Computed values

With r2SCAN, we obtain for ZrSc₂(201̄) surface (C2/m, no. 12) a surface energy per unit area of 1.46 J/m2.
With HSE06, we obtain for Sc₄SiN₃ (C2/m, no. 12) a calculated VBM–CBM gap of 0.00 eV.
Calculations on NiSc₃As₂ (Pnma, no. 62) with PBEsol+DMFT at 600 K with a fixed double counting, paramagnetic yield a calculated paramagnetic-phase band gap from dynamical mean-field theory of 0.0 eV, a m*/m_DFT from DMFT of 1.04, a Sommerfeld constant per formula unit calculated within DMFT of 11.3 mJ/(mol K²), a largest equal-time local moment along one axis in DMFT of 0.99 μB and a largest long-lived local moment along one axis in paramagnetic DMFT of 0.05 μB.
Calculations on Li3TeSe3Cl (R3m) with AFQMC on cohesion (with the RPA's size correction) yield an AFQMC cohesive energy of 3.11 eV atom⁻¹ and a proportion of the cohesion energy arising from correlation effects of 40.1 %.
Calculations on AlFeKH₆ (P312, no. 149) with r2SCAN yield a bulk elastic modulus of 48 GPa.
With r2SCAN, we obtain for the (001) surface of Zr2Co2Zn (Immm) a surface energy per unit area of 2.07 J/m2.
With r²SCAN+rVV10, we obtain for Ir₅Fe(131) surface (Cmmm, no. 65) a work function φ of 5.44 eV.
Calculations on NaSbTe₂ (R3̄m, no. 166) with HSE06 yield a calculated minimum direct energy gap of 1.47 eV. Experimentally, NaSbTe2 (alloy, Fm-3m) has a band gap of 0.47 eV.
Calculations on CsY2CuS4 (Cmcm) with r2SCAN yield a shear modulus G of 34 GPa and an E-modulus of 85 GPa.
With AFQMC on cohesion (against r²SCAN), we obtain for BeLiAsO₄ (I4̄, no. 82) a change in cohesive energy on going from DFT to auxiliary-field QMC of 0.02 eV atom⁻¹.
Calculations on SrCo2V2O8 (I41cd) with r²SCAN+U yield a ΔEf of -2.31 eV atom⁻¹.
Calculations on Cr₅AgS₈ (P2₁/m, no. 11) with r2SCAN yield a bulk elastic modulus of 65 GPa.